Hartree-Fock run on CBiO3 (R-3m) finished: computed smallest direct gap = 7.944 eV
DFT-PBEsol run on Sr2Mn2OTe2F2 (I4/mmm) finished: shear modulus (Hill average) = 32.80 GPa, Young's modulus (Hill average) = 83.00 GPa, largest spin moment on one atom = 3.778 μB, Poisson's ratio (Hill average) = 0.265, longitudinal speed of sound in a polycrystal = 4.242 km/s, transverse speed of sound in a polycrystal = 2.398 km/s
MACE-MPA-0 (machine-learned potential) run on Rb2KAu3Bi2 (R-3m) finished: shear modulus (Hill average) = 3.69 GPa, Young's modulus (Hill average) = 10.34 GPa, elastic constant C11 = 23.59 GPa, elastic constant C12 = 11.90 GPa, elastic constant C13 = 13.38 GPa, elastic constant C33 = 37.44 GPa
r2SCAN-L run on Sn2PbSiO8 (Cmm2) finished: mean electron mass = 0.19 electron masses
LC-ωPBE run on AlBP2 (Pmn21), +0.75% uniaxial strain along [100] finished: computed smallest direct gap = 6.026 eV
DFT-r2SCAN run on Y2PdAg (P4/mmm), under biaxial strain of -2% in the (110) plane (remark: doubtful) finished: density of states within about 0.2 eV of the Fermi level = 0.717 states/eV per atom, mean Fermi velocity = 5.196 10⁵ m/s
SevenNet-l3i5 (machine-learned potential) run on TiMnSb (P4/nmm) finished: lowest optical phonon at the zone centre (negative if imaginary) = 92.93 cm⁻¹
rev-vdW-DF2 run on SnO2 (P-3m1) finished: volume = 13.5 Å³ per atom [experimental value: SnO2 (P42/mnm): volume = 11.92 Å³/atom (diffraction)]
rVV10 run on ordered In1.5Al0.5Se3 (Cm) finished: mean electron mass = 0.09 electron masses
PET-MAD-S 1.6 (machine-learned potential) run on HgZn2STe2 (I-4m2) finished: volume = 27.4 Å³ per atom
GW (G0W0 from PBE) run on TlSb2O4Br (P4/mmm) finished: computed smallest direct gap = 2.529 eV, median energy of the optical transitions = 6.259 eV
r2SCAN-L run on hcp Sc finished: computed band gap = 0.00 eV [experimental value: band gap = 0 eV (a metal, no gap)]
DFT-HSE06 run on Au2AgZn (Cmmm) finished: energy of formation = -0.14 eV per atom
N12 run on CsRb2I3 (P-3m1) (remark: without LO-TO splitting) finished: top optical phonon = 83 cm⁻¹
DFT (LDA) run on Co4MnFe3 (Im-3m) (remark: doubtful: it includes the strain energy of another functional's geometry) finished: energy of mixing from CoFe and CoMn in the Pm-3m structure = -13.03 meV/atom
DFT-r2SCAN run on PbCdSnTe3 (P3m1) finished: density = 7.167 g/cm³, mean distance to the nearest neighbour = 3.131 Å, lattice constant a = 4.486 Å, lattice constant c = 10.91 Å, mean distance from the Te site to its 6 nearest neighbours = 3.167 Å
DFT-r2SCAN run on TaIrGe (F-43m), +1% biaxial strain in the (110) plane finished: static permittivity = 24.4
DFT-PBEsol run on PtCu2Sn2 (P-6m2) finished: elastic constant C33 = 225.7 GPa, elastic constant C44 = 28.19 GPa, Drude plasma energy (mean over directions) = 5.141 eV, Drude plasma energy (in the basal plane) = 5.368 eV, Drude plasma energy (along c) = 4.656 eV, resistivity times mean free path, ρλ (mean over directions) = 15.75 10⁻¹⁶ Ω m²
DFT-r2SCAN run on HfAl2Mn3 (P4/mmm), +3.6% shear deformation between [100] and [001] finished: net moment = 1.53 μB per atom
rSCAN run on Ti2SnN (R-3m) finished: computed band gap = 0.00 eV
PET-OMat-S (machine-learned potential) run on K2MnI5Br (I4mm), on the lattice of Rb2MnI5Br finished: lowest optical phonon at the zone centre (negative if imaginary) = -28.40 cm⁻¹
r2SCAN+rVV10 run on Mo3S3Se2Te (Cm) finished: energy of formation = -0.82 eV per atom
DFT-HSE06 run on Y3PtZn3Si2 (P-62m) finished: density of states within about 0.2 eV of the Fermi level = 0.317 states/eV per atom
DFT-PBEsol run on Mg2LaZn2 (I4/mmm) (remark: without LO-TO splitting) finished: top optical phonon = 268 cm⁻¹
BLYP run on SrMg2SnSi (I4mm) finished: volume = 26.6 Å³ per atom
MACE-MPA-0 (machine-learned potential) run on CrCu2Pd (P4/mmm), at the lattice parameters of CrPt2Pd finished: lowest optical phonon at the zone centre (negative if imaginary) = 105.6 cm⁻¹
HISS run on Mn2N (P63/mmc), at 4 gigapascals finished: computed band gap = 0.00 eV
r2SCAN+SOC run on W4Cu (I4/m) finished: volume = 15.3 Å³ per atom
GW (G0W0 from PBEsol) run on C2Cl4S2 (P21/c) finished: computed smallest direct gap = 5.020 eV
PBEsol+D3(BJ) run on Al2S2Se (Cc) finished: energy of formation = -1.00 eV per atom
DFT-PBEsol run on Sc2TiAlN (P4/mmm) finished: energy of formation = -1.09 eV per atom
DFT-PBEsol run on Na2Pb2Se3 (C2/m) finished: computed smallest direct gap = 1.307 eV